DFT results

compound  space group  system  theory  mean atomic volume [A^3/atom]  measured
tetragonal TiRu2Os3Al4  P4/mmm  -  r²SCAN  13.6  -
monoclinic La2HgO4  C2/m  -  r²SCAN  17.7  -
Au2GaSn  P-6m2  -  r²SCAN  20.9  -
orthorhombic CoFeSiO4  Cmc21  -  r2SCAN+U  10.3  -
trigonal SrPtBiH  P3m1  -  PBE  22.4  -
tetragonal Ba4Co2Ti2O11  I4/mmm  -  r²SCAN  13.4  -
monoclinic Rb2BaCrI6  P21  -  r2SCAN+rVV10  42.3  -
NaY(CO3)2  R3m  -  HSE06  11.5  -
orthorhombic HoIrSi  Pnma  -  PBE  17.9  volume 17.55 Å³/atom (diffraction)
YbVO4  P4/nbm  -  r²SCAN  11.3  YbVO4 (I41/amd): volume 12.87 Å³/atom (diffraction)
rhombohedral FeRhF6  R-3  -  r2SCAN+U  12.1  -
hexagonal Hf5Ga3  P63/mcm  -  PBE  19.8  volume 19.48 Å³/atom (diffraction)
Be2(BO3)Br  C2  -  r²SCAN  13.4  -
orthorhombic TlHgBr3  Pnma  -  r2SCAN+rVV10  31.6  -
LiCoGeF8  P-1  -  r2SCAN+U  11.9  -
alpha-Li3BN2  -  -  HSE06  9.2  volume 9.45 Å³/atom (diffraction)
orthorhombic Fe2SeS3  Pmn21  -  r2SCAN+rVV10  14.1  -
tetragonal V2O3  I41/amd  -  PBE  40.5  V2O3 (R-3c): volume 9.88 Å³/atom (diffraction)
MnO  Pmn21  -  r2SCAN+U  13.5  MnO (Fm-3m): volume 10.97 Å³/atom (diffraction)
orthorhombic WFe2B2  Pmc21  -  PBE  9.6  -
tetragonal HfNb3Re4C2  P4mm  -  r²SCAN  14.3  -
tetragonal K2Nb5O9  P4/mmm  -  r²SCAN  12.9  -
cubic Cr3GaC  Pm-3m  no spin  r²SCAN  11.2  -
LiMoTeS  F-43m  -  r²SCAN  18.6  -